First-principles data

Within PBE+D3(BJ), a sheet of Ti2S2Se (P-3m1) (1 layer) is found to have an average nearest-neighbour interatomic distance of 2.338 angstrom, a vertical height h between the lowest and highest atoms of 6.747 angstrom and an a-axis lattice constant of 3.631 angstrom.

Within LDA, a sheet of PtSnS2Se2 (Pm, monoclinic) (1-layer slab) (remark: doubtful: it includes the strain energy of another functional's geometry) is found to have a cleavage energy Ecl of 0.28 J/m^2.

The (110) surface of In (Im-3m) (10.8 Å film) was studied in optB88-vdW, where its surface energy per unit area equals 0.43 J/m^2. When In (I4/mmm) is measured, the mean surface energy is 0.63 J/m² (generally measured just below the melting point).

Ag(Mg) in VMgAs2 (P6_3/mmc, hexagonal) (1 of 8 replaced) was studied in PBE, where its a-axis lattice constant equals 3.527 angstrom, its c equals 13.61 angstrom, its average bond length at the dopant site (6 nearest neighbors) equals 2.799 angstrom and its volumetric strain based on volume per atom equals 0.531 %.

P substituting for O in InCu3O2 (R-3m) (1 in 8) was studied in PBEsol, where its average DOS within approximately ±0.4 eV of the Fermi level equals 0.148 states/eV per atom.

Within PBE, Sn13Co4La3 (Pm-3n, cubic) (remark: doubtful: it includes the strain energy of another functional's geometry) is found to have a formation energy of -0.39 eV per atom.

Te(I) in KCsHI (P4mm, tetragonal) (1 of 8 replaced) was studied in LDA, where its a-axis lattice constant equals 4.556 angstrom, its c equals 7.469 angstrom, its average bond length at the dopant site (6 nearest neighbors) equals 3.397 angstrom and its volumetric strain based on volume per atom equals -0.156 %.

gamma-TeO2 (P212121) was studied in HSE06@PBE, where its calculated band gap equals 4.06 eV. Measurements on TeO2 (α, P41212) find an optical gap of 3.75 eV.

Within HSE06@PBE, a sheet of ordered W0.5Mo0.5O3 (Pmc2_1, orthorhombic) (1-layer slab) (remark: doubtful) is found to have an electron affinity (EA) of 7.18 eV.

A (001) film of Ag (about 12 Å thick, with Au for the outermost Ag) was studied in r2SCAN, where its average DOS within approximately ±0.2 eV of the Fermi level equals 0.243 states/eV per atom.

Within PBE, Sr2HfTiO6 (I4/m) (remark: doubtful: the cell and its end members may not have kept one structure) is found to have a mixing enthalpy with respect to I4/mcm SrTiO3 and I4/mcm SrHfO3 of 8.661 meV atom⁻¹.

Within LDA (VWN), a (001) film of AlCuCo2 (thickness: approx. 8 Å, indexing: ordered cell, substitution: In for outermost Al) is found to have an average DOS within approximately ±0.2 eV of the Fermi level of 1.093 states/eV per atom, a spin polarization ratio near the Fermi energy of -51.94 % and a highest spin magnetic moment among all atomic sites of 1.403 μ_B.

The (110) facet of MoTiN (I4_1md, tetragonal) (4.4 Å thick) was studied in r2SCAN (remark: doubtful: it includes the strain energy of another functional's geometry), where its surface energy per unit area equals 2.89 J/m^2.

The (11-20) facet of wurtzite InAs (10.7 Å thick) was studied in HSEsol, where its calculated minimum direct band gap equals 1.390 eV. As measured, InAs (wurtzite, P63mc) has a band gap of 0.48 eV (nanostructure, 10 K, polarized photocurrent spectroscopy).

A (110) film of RuSc (thickness: approx. 9 Å) was studied in PBE, where its a-axis lattice constant equals 3.211 angstrom, its unit cell dimension b equals 4.541 angstrom, its average nearest-neighbour interatomic distance equals 2.721 angstrom and its vertical height h between the lowest and highest atoms equals 6.710 angstrom.

Within PBE+D3(BJ), a neutral Zn vacancy (next to 3 S and 1 Se) in Zn3SSe2 (P63mc) (36-atom cell, from the pure elements) is found to have a formation enthalpy of 3.69 eV.